Calculated properties

Sr3FeO6(11-3) [P2_1/c, No. 14] | r2SCAN meta-GGA | surface energy σ: 0.45 J/m^2
CaFeO3(10-1) [Pnma, No. 62] | r2SCAN meta-GGA | vacuum work function: 5.59 eV
ordered Hf0.75Zr0.25O2 [I-42m, No. 121] | the RPA on formation and cohesion (on r2SCAN's orbitals) | E_coh (RPA): 7.43 eV per atom
double perovskite Sr2CrSbO6 [C2/m, No. 12] | r2SCAN+U | ΔE_f: -2.62 eV per atom
ordered NiGa0.75Al0.25 [Cm, No. 8], spin polarisation off | r2SCAN meta-GGA | theoretical density: 7.43 g cm⁻³ | E_coh per atom: 4.24 eV per atom | density of states at the Fermi energy: 0.389 per eV per atom
Th4Ge3Se [I4/mmm, No. 139] | derived from the RPA on the volume (on r2SCAN's orbitals) | volumetric thorium density ρ_Th (RPA): 7.10 g cm⁻³
ordered CuAlTe1.5S0.5 [C2, No. 5] | r2SCAN+rVV10 | shear modulus G: 29 GPa | modulus of elasticity: 77 GPa
Sr3Ni4In4 [I-43m, No. 217] | r2SCAN meta-GGA | ΔE_f: -0.33 eV per atom
DyAg2Al2 [P4/nmm, No. 129] | r2SCAN meta-GGA (remark: 4f moments left out) | net spin moment: 0.00 μB/atom
Ag2BeSnSe4(111) [I-42m, No. 121] | r2SCAN+rVV10 (remark: may be polar) | surface energy σ: 0.51 J/m^2
YPb3 [Pm-3m, No. 221] | r2SCAN meta-GGA | theoretical density: 10.28 g cm⁻³ | E_coh per atom: 3.51 eV per atom | density of states at the Fermi energy: 0.656 per eV per atom
LaNiPN [P4/nmm, No. 129] | r2SCAN+DMFT at 600 K with a fixed double counting | percentage of magnetic-ion-derived states at the poorer edge of the DMFT gap E_g, reported as 0 if E_g is zero or set by a wide band: 0.00 %
Zn4O3S [Pmn2_1, No. 31] | r2SCAN meta-GGA | net spin moment: 0.00 μB/atom
Th3Pd2Ge4 [C2/m, No. 12] | r2SCAN meta-GGA | average volume per atom: 22.0 Å3/atom
(SeOF3)(PF6) [Pnma] | HSE06+D3 | theoretical minimum direct energy gap: 4.37 eV | theoretical density: 3.09 g cm⁻³ | energy above the convex hull of competing phases: 150 meV per atom
Ba5Bi2Te2S6 [P-3m1, No. 164] | AMSET (on r2SCAN's bands) | electron drift mobility in the PV cell: 186.7 cm² V⁻¹ s⁻¹ | hole drift mobility in the PV cell: 41.0 cm² V⁻¹ s⁻¹
fcc La [Fm-3m, No. 225] | r2SCAN meta-GGA | theoretical energy band gap: 0.00 eV; vs measured: band gap 0 eV (a metal, no gap)
SrAlIO6 [P312] | r2SCAN meta-GGA | bulk modulus B_0: 108 GPa
Ba2MnB6O12 [R-3, No. 148] | r2SCAN+U | bulk modulus B_0: 66 GPa
MnTiO3 [Pnma] | r2SCAN+U | net spin moment: 0.00 μB/atom
MgGa2SiN4 [I-42m], (112) surface | r2SCAN meta-GGA (remark: may be polar) | surface energy σ: 2.77 J/m^2
NaCl-type SnSe(311) | r2SCAN+rVV10 | vacuum work function: 4.03 eV; vs measured: SnSe (Pnma): work function 3.9 eV
calcite-type ScBO3 | r2SCAN meta-GGA | ion-clamped dielectric constant (r²SCAN): 3.63
Mn2V3O8 [P63mc] | r2SCAN meta-GGA | ΔE_f: -2.44 eV per atom